{"compound": "MoS2", "system": "freestanding sheet, +4% biaxial strain in its plane", "method": "LAK", "conduction band minimum below the vacuum level [eV]": 5.15}
{"compound": "In3Ga2Sb5", "space_group": "R3m", "method": "LDA", "formation energy from the elements [eV per atom]": -0.09}
{"compound": "TlI", "system": "freestanding sheet", "method": "MACE-MPA-0 (machine-learned potential)", "frequency of the lowest Γ-point optical mode (negative values denote imaginary frequencies) [cm⁻¹]": 23.46}
{"compound": "W2Se3Te", "system": "freestanding sheet, +1.6% biaxial strain in its plane", "method": "r2SCAN+SOC", "reciprocal of the direction-averaged inverse hole effective mass [m_0]": 0.305, "E_strained − E_unstrained [meV per atom]": 6.886, "avg. in-plane σ_2D (tension > 0) [N/m]": 2.099}
{"compound": "GeSc2Te4", "space_group": "Cccm", "method": "LDA", "formation energy from the elements [eV per atom]": -0.81}
{"compound": "BAs", "system": "freestanding sheet", "method": "PBE", "conduction band minimum below the vacuum level [eV]": 4.16}
{"compound": "TaSi2CGe2", "space_group": "Imm2", "method": "optB86b-vdW", "remark": "doubtful: it includes the strain energy of another functional's geometry", "formation energy from the elements [eV per atom]": 0.28}
{"compound": "Na3BiO4", "space_group": "Cmmm", "system": "-1.6% biaxial strain in the (001) plane", "method": "PBEsol", "E_strained − E_unstrained [meV per atom]": 3.310, "average in-plane stress (tensile positive) [GPa]": -2.301}
{"compound": "BiSb3S2Te4", "space_group": "Cm", "method": "PET-MAD-S 1.6+D3(BJ) (machine-learned potential)", "G_H [GPa]": 17.88, "E_VRH [GPa]": 45.19}
{"compound": "Mo4SSe7", "space_group": "P3m1", "system": "+1.6% biaxial strain in the (0001) plane", "method": "HSE06@PBE", "calculated band-gap energy [eV]": 0.95}
{"compound": "BiPb2TaO6", "space_group": "C2/m", "method": "r2SCAN", "cell volume per atom [Å^3/atom]": 15.1}
{"compound": "Ti3Pd3Ga2B", "space_group": "Amm2", "method": "PET-OMat-S (machine-learned potential)", "G_H [GPa]": 56.43, "E_VRH [GPa]": 148.3}
{"compound": "ZrGe5N8", "space_group": "R-3m", "method": "PBE", "reciprocal of the direction-averaged inverse hole effective mass [m_0]": 0.184}
{"compound": "B2 PtAl", "method": "EAM (force field)", "cell volume per atom [Å^3/atom]": 15.4}
{"compound": "MoNbSe4", "space_group": "P-6m2", "system": "+0.8% biaxial strain in the (0001) plane", "method": "GFN1-xTB (tight binding)", "DOS near E_F (about ±0.2 eV) [states/eV per atom]": 0.819, "E_strained − E_unstrained [meV per atom]": 1.158, "average in-plane stress (tensile positive) [GPa]": 1.074}
{"compound": "LiAlO2", "space_group": "P41212", "method": "PBE0@PBE", "calculated minimum direct band gap [eV]": 7.205}
{"compound": "cubic ZrOS", "method": "PBEsol", "remark": "without LO-TO splitting", "highest-frequency Γ mode without LO–TO splitting [cm⁻¹]": 578}
{"compound": "Al3NP2", "space_group": "P3m1", "method": "PBEsol", "remark": "without LO-TO splitting", "highest-frequency Γ mode without LO–TO splitting [cm⁻¹]": 666}
{"compound": "NiPd", "space_group": "R-3m", "method": "PBE", "total magnetic moment per atom [μ_B/atom]": 0.51}
{"compound": "Sr2PbTiO6", "space_group": "P4/mmm", "method": "LAK", "remark": "doubtful: it includes the strain energy of another functional's geometry", "formation energy from the elements [eV per atom]": -2.63}
{"compound": "Sr2FeO3F", "space_group": "P4/nmm", "system": "+1% biaxial strain in the (001) plane", "method": "PBE", "total magnetic moment per atom [μ_B/atom]": 0.62}
{"compound": "WSSe", "space_group": "P3m1", "system": "+1.5% uniaxial strain along [11-20], other dimensions held", "method": "PBE", "calculated band-gap energy [eV]": 0.66, "expt.": "WSSe (P3m1): optical gap 1.9 eV (film, 1 layer, 0 K, photoluminescence)"}
{"compound": "YSc2Al3N6", "space_group": "C2/m", "system": "-2% biaxial strain in the (001) plane", "method": "PBEsol", "mean clamped-ion dielectric constant": 8.105, "isotropically averaged refractive index n(λ → ∞)": 2.847}
{"compound": "Cd3HgSe2Te2", "space_group": "P3m1", "method": "PBE+D3(BJ)", "calculated band-gap energy [eV]": 0.00}
{"compound": "CrPC", "space_group": "R-3m", "system": "at 1 GPa", "method": "vdW-DF-C09", "DOS near E_F (about ±0.2 eV) [states/eV per atom]": 0.689}
{"compound": "Na2BiSbO6", "space_group": "R3", "system": "-0.5% biaxial strain in the (0001) plane", "method": "r2SCAN", "out-of-plane strain ε_⊥ for the (0001) orientation [%]": 0.332}
{"compound": "Ba2TiSnO6", "space_group": "P4/mmm", "method": "r2SCAN", "remark": "doubtful", "conduction-band effective mass [m_0]": 0.73}
{"compound": "Pt4GeSi3", "space_group": "Cmc21", "system": "+1% biaxial strain in the (001) plane", "method": "AM05", "calculated band-gap energy [eV]": 0.00}
{"compound": "IrAgCd4Ga2", "space_group": "R3m", "method": "PBEsol", "formation energy from the elements [eV per atom]": 0.00}
{"compound": "GeBi3SbSe7", "space_group": "P3m1", "method": "rVV10", "cell volume per atom [Å^3/atom]": 28.5}
{"compound": "NaLiS2", "space_group": "P63/mmc", "system": "+3% biaxial strain in the (0001) plane, other dimensions held", "method": "PBEsol", "conduction-band effective mass [m_0]": 0.39}
{"compound": "PbZrO3", "space_group": "P4mm", "system": "on the lattice of PbTiO3", "method": "PBEsol", "frequency of the lowest Γ-point optical mode (negative values denote imaginary frequencies) [cm⁻¹]": 66.35, "mean clamped-ion dielectric constant": 6.653, "isotropically averaged refractive index n(λ → ∞)": 2.579, "birefringence Δn (n_e − n_o)": -0.090, "expt.": "unstrained PbZrO3 (Pbam): electronic permittivity 4.8, refractive index 2.2 (at 589 nm, greatest principal value)"}